DFT results

* Y2NiF8 in C2/m, (110) surface, 11.0 Å film: HSE03 conduction band minimum below the vacuum level 1.75 eV
* N5S5Cl in C2/c, C substituting for N (site 1 of 3), 1 in 20: r2SCAN+D3(BJ) substitutional energy 2.20 eV
* cubic Fe$_{14}$CoPt in Pm$\bar{3}$m, neutral Pt-on-Fe antisite defect (site 3 of 3), 32-atom cell, chemical potentials of the pure elements: SevenNet-l3i5 (machine-learned potential) energy of formation -1.42 eV
* monoclinic Sc$_{4}$AsTe$_{4}$ (010) in C2/m, 4.0 Å thick: DFT-HSE06 electronic density of states near the Fermi level (within about 0.2 eV) 0.439 states/eV per atom
* trigonal ordered Ba$_{0.5}$Ca$_{0.5}$ZnSn in P$\bar{3}$m1: DFT-PBEsol electronic density of states near the Fermi level (within about 0.2 eV) 0.215 states/eV per atom, shear modulus (VRH average) 30.33 GPa, VRH-averaged elastic modulus E 73.69 GPa, elastic tensor component C$_{11}$ 106.2 GPa, elastic tensor component C$_{12}$ 23.17 GPa, elastic tensor component C$_{13}$ 29.00 GPa
* Pd5Al3 in Pbam, Sn substituting for Pd (next to 6 Al and 7 Pd), 1 in 20: SevenNet-0 (machine-learned potential) substitutional energy 1.45 eV
* Ba3Mg2As4 in C2/m, (010) surface, 4.5 Å film: DFT-PBEsol computed minimum direct band gap 0.616 eV
* stannite-type SnHgCu2Te4, bismuth-on-tin substitution (BiSn), site fraction 1/4: DFT-r2SCAN (remark: doubtful) total spin moment m$_{s}$ of the cell 0.216 μ_B, highest spin magnetic moment among all atomic sites 0.019 μ_B
* orthorhombic Mg$_{4}$La$_{2}$PtPd (010) in Amm2, 6.4 Å thick: WC computed VBM–CBM gap 0.00 eV
* hexagonal CaPd$_{2}$Sn in P6$_{3}$/mmc, Sn-site Zn, substitution level 1/8: DFT-r2SCAN electronic density of states near the Fermi level (within about 0.4 eV) 0.459 states/eV per atom
* tetragonal vanadyl molybdate in P4/n, Mo-site Te, substitution level 1/4: DFT-r2SCAN electronic density of states near the Fermi level (within about 0.4 eV) 0.135 states/eV per atom, spin polarisation in the vicinity of the Fermi level 83.57 %, total spin moment m$_{s}$ of the cell 1.998 μ_B, highest spin magnetic moment among all atomic sites 0.502 μ_B
* BaCdOPo in P63mc, (11-20) surface, 6.7 Å film: DFT-r2SCAN ionization potential 4.71 eV
* orthorhombic Ta$_{2}$NbP in Cmcm: DFT-PBEsol electronic density of states near the Fermi level (within about 0.2 eV) 0.484 states/eV per atom, shear modulus (VRH average) 97.76 GPa, VRH-averaged elastic modulus E 256.2 GPa, ν (Hill average) 0.311, longitudinal acoustic velocity (polycrystalline average) 5.332 km s⁻¹, polycrystalline transverse sound velocity 2.794 km s⁻¹
* tetragonal Hf$_{4}$AlP (100) in I422, 16.3 Å thick: HISS (remark: doubtful: it includes the strain energy of another functional's geometry) surface energy 2.63 J/m2
* Engel's salt (KMgH$_{9}$C$_{2}$O$_{10}$), neutral missing H atom (site 1 of 5), 46 atoms per supercell: optB88-vdW total spin moment m$_{s}$ of the cell 1 μ_B, highest spin magnetic moment among all atomic sites 0.336 μ_B
* orthorhombic Ni$_{2}$InTe in Pbcm, neutral Te-on-In antisite defect, 32 atoms per supercell: DFT-HSE06 electronic density of states near the Fermi level (within about 0.4 eV) 0.391 states/eV per atom
* AlN in P42/mnm: DFT-HSE06 computed minimum direct band gap 5.228 eV; vs measured: AlN (F-43m): smallest direct gap 5.93 eV (film, spectroscopic ellipsometry)
* tetragonal Ir$_{4}$Cu (101) in I4/m, 6.4 Å thick: DFT-r2SCAN surface energy 2.99 J/m2
* hexagonal MgNiP in P6$_{3}$/mmc: DFT-r2SCAN electronic density of states near the Fermi level (within about 0.4 eV) 0.460 states/eV per atom
* trigonal IrGe$_{4}$ in P3$_{1}$21: DFT-r2SCAN lattice parameter a 6.235 Å, unit cell dimension c 7.802 Å; vs measured: a = 6.215, c = 7.784 Å (hexagonal)
* hexagonal Ti$_{3}$Ta$_{3}$GeSi$_{2}$ in P$\bar{6}$2m: HISS+SOC electronic density of states near the Fermi level (within about 0.4 eV) 0.508 states/eV per atom
* Ti8Al in I4/mmm: DFT-r2SCAN V/N 17.0 Å^3/atom
* rhombohedral ordered In$_{0.4}$Al$_{0.6}$P$_{0.6}$Sb$_{0.4}$ (11$\bar{2}$0) in R3m, 4.2 Å thick: DFT-HSE06 computed VBM–CBM gap 2.33 eV
* trigonal HfZrBiSb in P$\bar{3}$m1, Sb-site Ge (next to 6 Zr), substitution level 1/8: DFT-r2SCAN lattice parameter a 4.137 Å, unit cell dimension c 13.59 Å, mean dopant–neighbour distance over the 6 closest atoms 2.658 Å, relative change in volume per atom -1.053 %